compound & symmetry & theory & result & experiment \\
\hline
B8 barium oxide & - & HSE06 & calculated minimum direct band gap 3.84 eV; ρ 6.23 g/cm³ & BaO (Fm-3m): density 5.992 g/cm³; BaO (NaCl type, Fm-3m): smallest direct gap 3.98 eV (single crystal, 2 K, direct gap at X point) \\
Cs$_6$OSe$_2$ & P$\bar{3}$m1 & HSE06+D3 & calculated minimum direct band gap 3.23 eV; ρ 5.01 g/cm³; E$_{hull}$ (compound itself excluded from the hull) -13 meV/atom & - \\
Rb3LuP2 & Ibam & HSE06 & calculated minimum direct band gap 1.46 eV & - \\
BaMnSbF & P4/nmm & HSE06 & calculated minimum direct band gap 1.54 eV; calculated band gap with SOC 1.45 eV & - \\
lithium hexafluoroaurate & R$\bar{3}$ & HSE06 & calculated minimum direct band gap 4.29 eV & - \\
Ruddlesden-Popper Sr2SnO4 & I4/mmm & HSE06 & calculated minimum direct band gap 4.98 eV & Sr2SnO4 (Cmce): optical gap 4.6 eV (roughly, at an unstated temperature, by optical absorption) \\
LaCd$_2$SbO$_6$ & R3 & HSE06 & calculated minimum direct band gap 3.33 eV; ρ 7.14 g/cm³; E$_{hull}$ (compound itself excluded from the hull) 55 meV/atom & - \\
Rb$_2$UTiO$_6$ & Amm2 & r2SCAN & calculated minimum direct band gap 1.41 eV & - \\